DFT results

Cr3Mo4(100) surface (space group I4/mmm, No. 139), 7.5 Å film
functional: HSE06 hybrid DFT
calculated band gap: 0.00 eV

Ga4Ti2Ca(100) surface (space group I4/mmm, No. 139), 10.2 Å film
functional: HSE06 hybrid DFT
calculated band gap: 0.00 eV

Bi2Hf2CdMg (space group Cmcm, No. 63)
functional: GGA-PBEsol
calculated band gap: 0.00 eV

Al2Zn2Mg(100) surface (space group I4/mmm, No. 139), 9.7 Å film
functional: HSE06 hybrid DFT
calculated band gap: 0.00 eV

SnHf2S5Se (space group Cm, No. 8)
functional: HISS
calculated band gap: 1.71 eV

FeIrCaGe2(100) surface (space group I-4m2, No. 119), 8.1 Å film
functional: GGA-PBEsol
calculated band gap: 0.00 eV

SrFeO6I (space group P312), (11-20) surface, 5.2 Å film
functional: HSE06 hybrid DFT
remark: not the ground state
calculated band gap: 2.11 eV

Ba3As(11-20) surface (space group R-3m, No. 166), 6.9 Å film
functional: HSE12s
calculated band gap: 0.00 eV

Al3Co2 (space group P-3m1, No. 164)
functional: optB88-vdW
calculated band gap: 0.00 eV

Al4Fe5W (space group P4/mmm, No. 123)
functional: GGA-PBEsol
calculated band gap: 0.00 eV

K2NaNbSe4 (space group I-42m), (100) surface, 12.0 Å film
functional: HISS
calculated band gap: 2.79 eV

Y3FeAg, (010) film, about 8 Å thick (on the ordered crystal's own axes)
functional: HSE06 hybrid DFT
calculated band gap: 0.00 eV

CaF2 (space group P42/mnm, No. 136)
functional: HSE06 hybrid DFT
calculated band gap: 8.92 eV
measured: CaF2 (Fm-3m): optical gap = 11.11 eV (single crystal, synchrotron normal-incidence reflectance)

CuScOS(11-20) surface (space group R-3m, No. 166), 9.0 Å film
functional: HSE06 hybrid DFT
calculated band gap: 2.17 eV

CeH2P2O6 (space group P-3m1, No. 164), 2D form, 2 layers
functional: rVV10
calculated band gap: 1.32 eV

MgYAl4, (100) film, about 9 Å thick ({11-20} on the underlying hexagonal axes)
functional: HSEsol
calculated band gap: 0.00 eV

Sn3ZrS8 (space group Cm, No. 8)
functional: DFT-LDA
calculated band gap: 0.88 eV

PdCaSeO6 (space group P312, No. 149)
functional: GGA-PBEsol
calculated band gap: 1.81 eV

ordered Bi2Te1.5S1.5 (space group Pmn21, No. 31)
functional: HSE06+D3
calculated band gap: 1.19 eV
measured: Bi2Te1.5S1.5 (alloy, R-3m): band gap = 0.2 eV (ARPES at 10-80 K)

MnScSi(001) surface (space group P4/nmm, No. 129), 13.3 Å film
functional: GGA-PBEsol
calculated band gap: 0.00 eV

Rh2NbCa (space group P4/mmm, No. 123)
functional: r2SCAN+D3(BJ)
calculated band gap: 0.00 eV

Y4SiSe3(100) surface (space group I4/mmm, No. 139), 5.7 Å film
functional: GGA-PBEsol
calculated band gap: 0.00 eV

Al5NiTi (space group Cm, No. 8)
functional: r2SCAN meta-GGA
calculated band gap: 0.00 eV

CsBrClF (space group P63mc, No. 186)
functional: HSE06 hybrid DFT
calculated band gap: 4.31 eV